Simulation summary

When FePS3 (C2/m) (-2.4% biaxial strain in the (001) plane) is calculated with rev-vdW-DF2 (remark: not the ground state), the atomic volume is 18.1 Å³ per atom. Experimentally, unstrained FePS3 (C2/m) has a volume of 19.57 Å³/atom (diffraction).

We ran MACE-MPA-0 (machine-learned potential) on Sn2GeSi3N8 (No. 6) (biaxial ε∥ = -1%, (001) plane) and found that its strain-induced change in total energy is 1.737 meV/atom and its average in-plane stress (tensile positive) is -2.156 GPa.

We ran r²SCAN on LiNiFeF6 (No. 150) and found that its magnetic moment is 0.33 Bohr magnetons per atom.

We ran HSE on Sc4In3N7 (C2/m) (+2% uniaxial strain along [010], other dimensions held) and found that its calculated direct band gap is 2.847 eV.

When a freestanding sheet of GeBi2Te4 (-0.8% in-plane biaxial strain) is calculated with HSE06@PBE, the calculated E_gap is 0.89 eV.

We ran PET-MAD-S 1.6 (machine-learned potential) on Cs4TiSnCl12 (No. 123) (remark: without LO-TO splitting) and found that its maximum zone-center phonon frequency (no LO-TO splitting) is 333 cm^-1.

We ran HSE06@PBE on KNaH2Te2 (No. 6) and found that its calculated direct band gap is 2.914 eV.

We ran PBE+D3(BJ) on W4S5Se3 (Pm) and found that its average W-site bond length (6 nearest neighbors) is 2.456 Å.

We ran GGA-PBEsol on Ta5Nb (No. 25) and found that its ΔHf is 0.23 eV atom⁻¹.

When SiTeI2 (C2/m) is calculated with PET-OMAD-S (machine-learned potential) (remark: doubtful: it includes the strain energy of another functional's geometry), the ΔHf is -0.02 eV atom⁻¹.

When NaMoSO (No. 160) (biaxial ε∥ = +1%, (0001) plane) is calculated with r²SCAN, the cell length a is 3.132 Å, the c-axis length is 19.51 Å, the mass density is 5.021 g/cm^3, the mean NN distance is 2.286 Å, the distance from molybdenum to the closest atom in its first coordination shell is 2.237 Å and the longest Mo bond length in the first coordination shell is 2.384 Å.

We ran GGA-PBEsol on In (No. 221) and found that its atomic volume is 27.3 Å³ per atom. Experimentally, In (I4/mmm) has a volume of 25.49 Å³/atom (diffraction).

We ran GGA-PBE on CaCu2O2 (No. 141) (biaxial ε∥ = +1%, (001) plane) and found that its calculated E_gap is 1.58 eV.

When B3Ta3N8 (No. 6) is calculated with GGA-PBE, the CBM effective mass is 1.18 m0.

When GeSi11C2 (R3m) (-1.2% biaxial strain in the (0001) plane) is calculated with TPSS, the DOS within ~0.4 eV of EF is 0.121 states/eV per atom.

When Sn3Zn2O5 (No. 139) is calculated with GGA-PBEsol, the atomic volume is 15.3 Å³ per atom.